Crystal, Space group, System, Theory, Remark, Result, experiment
Ag2 Ge1 Mn1 Se4, "I-42m, tetragonal", -, DFT (PBE), not the ground state, max. atomic spin moment m_s 4.617 μB, -
cadmium tin phosphide (CdSnP₂), "R3m, rhombohedral", -, AM05, -, calculated bandgap 0.00 eV, CdSnP2 (I-42d): band gap = 1.17 eV
Ag1 As1 Cl6 Cs1 Rb1, "F-43m, cubic", -, MACE-MPA-0 (machine-learned potential), without LO-TO splitting, highest optical phonon frequency at Γ 258 1/cm, -
germanium nitride (Ge₃N₄), "I-43d, cubic", keeping the Zr₃N₄ lattice, HSE06@PBE, -, calculated minimum direct energy gap 3.913 eV, -
Ag1 Fe1 O4 Pd2, "C2/m, monoclinic", -, DFT (PBEsol), -, length of lattice vector a 11.99 angstrom; lattice parameter b 2.808 angstrom; lattice parameter c 5.973 angstrom; ρ 7.402 g cm⁻³; average nearest-neighbor distance 1.938 angstrom; cell angle beta (conventional cell) 100.6 °, -
Cu1 W1, "R-3m, rhombohedral", -, DFT (PBE), -, volume 14.4 Å³/atom, -
O9 Pb3 Sn2 Zr1, "Pmm2, orthorhombic", (001) plane strained biaxially by -0.5%, PET-OMAD-S (machine-learned potential), -, volume 13.9 Å³/atom, -
In4 S1 Se1 Te2, "P3m1, trigonal", "P3m1 configuration, 12% heteroatomic pairs", PBE+D3, doubtful: the gap is so narrow that the bands may be crossed or inverted, calculated bandgap 0.10 eV, -
LaCoGa4, Pmma, -, DFT (PBE), -, net spin moment 0.00 μ_B/atom, -
L10 NiFe, -, -, DFT (r2SCAN), -, N(E) within ~0.2 eV of E_F 0.603 states/eV per atom; Fermi-surface average of v_F 5.349 10⁵ m/s; spin polarization near the Fermi level -58.32 %; max. atomic spin moment m_s 3.103 μB, "Fe0.5Ni0.5 (alloy, Fm-3m): ordered moment = 2.6 μB (for Fe, neutron diffraction and magnetometry)"
Ba2 Nb1 O6 Sc1, "I4/mmm, tetragonal", keeping the Sr₂ScNbO₆ lattice, hybrid DFT (HSE06), -, calculated bandgap 4.25 eV, -
copper iron selenide (CuFeSe₂), "P3m1, trigonal", -, DFT-LDA, -, net spin moment 0.88 μ_B/atom, -
Janus SnSSe, P3m1, P3m1 order with 50% unlike pairs, PET-OMat-S+D3(BJ) (machine-learned potential), -, volume 24.2 Å³/atom, -
As, -, "sheet, +3% uniaxial strain in its plane, at right angles to a shortest lattice vector, other dimensions held", SevenNet-l3i5 (machine-learned potential), -, strain energy 2.833 meV/atom; uniaxial stress (tension positive) 0.656 N/m, -
Al3 Si2, "Immm, orthorhombic", -, DFT (r2SCAN), -, N(E) within ~0.2 eV of E_F 0.395 states/eV per atom, -
V3S4Se2, P-3m1, -, PBE+D3(BJ), -, volume 17.0 Å³/atom, -
SnSiO4, Cmmm, "+3% biaxial strain in the (001) plane, other dimensions held", PBE+D3, -, calculated minimum direct energy gap 1.002 eV, -
CuAu-I Al₀.₅In₀.₅As, -, "ε_[110] = +0.8%, uniaxial", PBEsol+D3, -, effective mass of electrons 0.06 m₀, -
Ag2 Au3 In2 Sn2, "Imm2, orthorhombic", (100) plane strained biaxially by -2.25%, DFT (PBE), -, largest Au–ligand distance in the first coordination shell 2.914 angstrom; strain perpendicular to the (100) plane 3.060 %, -
GdYBr6, -, "sheet, +1% biaxial strain in its plane", hybrid DFT (HSE06), -, conduction band minimum below the vacuum level 3.01 eV, -
Fe2 Pd1 Rh1, "P4/mmm, tetragonal", -, MACE-MPA-0 (machine-learned potential), not the ground state, lowest zone-center optical phonon frequency (negative if imaginary) 95.82 1/cm, -
La1 Na1 O6 Ru2, "Amm2, orthorhombic", (001) plane strained biaxially by +2%, MACE-MPA-0 (machine-learned potential), -, volume 12.3 Å³/atom, -
vanadium ditelluride (VTe₂), -, ultrathin sheet, DFT-LDA, -, max. atomic spin moment m_s 0.439 μB, -
H1 I1 Mn1, "P6₃/mmc, hexagonal", -, MS2, doubtful: it includes the strain energy of another functional's geometry, formation energy per atom -0.14 eV per atom, -
O8 Ru1 Ta3, "R-3, rhombohedral", -, AM05, "doubtful: the average over energy may be far from the value at the Fermi level itself, and can even change the other way", N(E) within ~0.4 eV of E_F 0.446 states/eV per atom, -
La1 O6 Pb2 V1, "Pmm2, orthorhombic", -, DFT (PBE), -, formation energy per atom -2.02 eV per atom, -
half-Heusler magnesium silver antimonide, -, (001) plane strained biaxially by +2.4%, DFT (PBEsol), -, ρ 6.133 g cm⁻³; average nearest-neighbor distance 2.818 angstrom; min. Sb–1NN distance 2.818 angstrom; largest Sb–ligand distance in the first coordination shell 2.818 angstrom; strain perpendicular to the (001) plane -3.213 %, -
SbGaSe2Te, -, sheet, r2SCAN+D3(BJ), -, N(E) within ~0.2 eV of E_F 0.282 states/eV per atom, -
Ge2 Ni5 Ru2 Si2, "P3m1, trigonal", -, LAK, doubtful: it includes the strain energy of another functional's geometry, formation energy per atom -0.16 eV per atom, -
Ag1 Ni2 Sn1, "Fm-3m, cubic", (110) plane strained biaxially by +3.6%, PET-OMat-S (machine-learned potential), -, volume 15.3 Å³/atom, -
Ga1 N3 Sc1 Y1, "Cm, monoclinic", (001) plane strained biaxially by +1.5%, PET-MAD-S 1.6+D3(BJ) (machine-learned potential), -, volume 12.1 Å³/atom, -
C1 N1 Nb1 Ti1, "Cm, monoclinic", (001) plane strained biaxially by +1.5%, DFT (r2SCAN), -, length of lattice vector a 13.70 angstrom; lattice parameter b 3.129 angstrom; lattice parameter c 6.143 angstrom; ρ 6.499 g cm⁻³; average nearest-neighbor distance 2.166 angstrom; min. Ti–1NN distance 2.126 angstrom, -